DFT results

(11-20)-oriented AgBiPI surface [R3m], 4.1 Å thick
functional: DFT-HSE06
calculated smallest direct gap: 1.549 eV

(0 1 0)-oriented silver copper sulfide surface [Cmcm], 6.7 Å thick
functional: DFT-HSE06
electron affinity χ: 4.14 eV

InAlN2 [P3m1], (11-20) surface, 8.3 Å film
functional: DFT-PBEsol
electron affinity χ: 4.35 eV

MgYAg intermetallic [P31m], zirconium dopant on an yttrium site, substituted fraction x = 1/9
functional: AM05
remark: doubtful: it includes the strain energy of another functional's geometry
energy of substitution: 0.96 eV

Nb3B2 [P4/mbm], (100) surface, 9.2 Å film
functional: DFT (LDA)
density of states within about 0.2 eV of the Fermi energy: 0.520 states/eV per atom

palladium nickel germanide (PdNiGe) [P4/nmm], iron dopant on a palladium site, 25% Fe-doped
functional: DFT-PBE
density of states within about 0.4 eV of the Fermi energy: 0.459 states/eV per atom
spin polarization near EF: -49.89 %
total spin magnetic moment of the cell: 1.698 Bohr magnetons
largest atomic spin magnetic moment: 2.143 Bohr magnetons

Cr3MnGaAl intermetallic [P4mm], (1 1 0) surface plane, 8.2 Å thick
functional: DFT-PBEsol
remark: doubtful
workfunction: 4.86 eV

InGa2AlO6 [R3], neutral In vacancy, 40-atom cell
functional: DFT-PBEsol
calculated max. energy gap near EF: 2.536 eV
calculated energy gap between occupied and unoccupied states: 0.025 eV

yttrium scandium nitride (YSc2N3) [Immm]
functional: DFT-PBE
volume: 12.6 Å³/atom

vanadium manganese carbide (VMn7C2) [P4/mmm]
functional: DFT (LDA)
remark: doubtful
volume: 10.1 Å³/atom

(1 1 0)-oriented B2 CuZn surface, 8.2 Å thick
functional: PBE+D3
remark: doubtful: it includes the strain energy of another functional's geometry
specific surface energy: 1.75 J/m^2

AuAg3 intermetallic [P6_3/mmc], (0001) surface plane, 11.8 Å thick
functional: DFT-PBEsol
specific surface energy: 0.99 J/m^2

Ge7C [P-3m1], neutral native germanium interstitial, 48-atom simulation cell
functional: DFT-PBEsol
density of states within about 0.4 eV of the Fermi energy: 0.149 states/eV per atom

niobium tungsten telluride (NbWTe4) [P-6m2], neutral interstitial lithium, 24-atom simulation cell
functional: r2SCAN+rVV10
remark: doubtful
density of states within about 0.4 eV of the Fermi energy: 0.296 states/eV per atom

(0001)-oriented alpha-cobalt surface, 10.1 Å thick
functional: DFT-PBE
workfunction: 4.94 eV
experimental value: work function 5.1 eV (hcp, (0001) face, 300 K, photoemission)

scandium niobium silicide (ScNbSi2) [Pmn2_1]
functional: vdW-DF
remark: doubtful: it includes the strain energy of another functional's geometry
enthalpy of formation: -0.61 eV/atom